Computed values

compound & space group & case & method & mean atomic volume [Å³ per atom] & lab value \\
\hline
γ-GaSe & R3m & +1% uniaxial strain along [1-100] & DFT-LDA & 23 & unstrained GaSe (P63/mmc): volume = 24.13 Å³/atom (diffraction) \\
In$_{3}$SbSe$_{2}$ & Immm, No. 71 & pressure: 0.5 GPa & HSE12s & 26 & - \\
intermetallic ScRuGa$_{5}$ & P4/mmm, No. 123 & - & PET-OMat-S (machine-learned potential) & 17 & - \\
intermetallic CoPt$_{8}$ & I4/mmm, No. 139 & under biaxial strain of -0.75% in the (001) plane & HSE03 & 15 & - \\